Computed values

Within Stillinger-Weber (force field), a 2D sheet of WMoTe4 (remark: without LO-TO splitting) is found to have a maximum zone-center phonon frequency (no LO-TO splitting) of 315 cm-1.
alpha-alumina (at 5 GPa) was studied in PET-MAD-S 1.6 (machine-learned potential) (remark: without LO-TO splitting), where its maximum zone-center phonon frequency (no LO-TO splitting) equals 765 cm-1. Experiment gives Al2O3 (corundum, R-3c) at ambient pressure a highest zone-centre phonon of 751 cm⁻¹ (ceramic, Raman backscattering).
Au3Pd3Sn2 (space group Pm) was studied in PET-OMat-S (machine-learned potential) (remark: without LO-TO splitting), where its maximum zone-center phonon frequency (no LO-TO splitting) equals 179 cm-1.
barium zirconate (BaZrO3) (space group I4/mcm) (uniaxial ε_[001] = -1.5%, ε_⊥ = 0) was studied in DFT-PBEsol (remark: without LO-TO splitting), where its maximum zone-center phonon frequency (no LO-TO splitting) equals 814 cm-1. Experiment gives unstrained BaZrO3 (cubic perovskite, Pm-3m) a highest zone-centre phonon of 516 cm⁻¹ (single crystal, infrared reflectivity with Kramers-Kronig analysis).
In4PAs3 (space group Cmm2) ((100) in-plane biaxial strain of +1.2%) was studied in GFN1-xTB (tight binding) (remark: without LO-TO splitting), where its maximum zone-center phonon frequency (no LO-TO splitting) equals 324 cm-1.
Within r²SCAN+rVV10, CdI2-type platinum dioxide (remark: without LO-TO splitting) is found to have a maximum zone-center phonon frequency (no LO-TO splitting) of 573 cm-1. Experimentally, it has a highest zone-centre phonon of 560 cm⁻¹ (α, Eg, highest of Raman-active modes only, Raman scattering).
Within PET-MAD-S 1.6 (machine-learned potential), KIn2Ga (space group F-43m) (remark: without LO-TO splitting) is found to have a maximum zone-center phonon frequency (no LO-TO splitting) of 172 cm-1.
Within PET-MAD-S 1.6 (machine-learned potential), Si7C4Ge3 (space group R3m) (remark: without LO-TO splitting) is found to have a maximum zone-center phonon frequency (no LO-TO splitting) of 816 cm-1.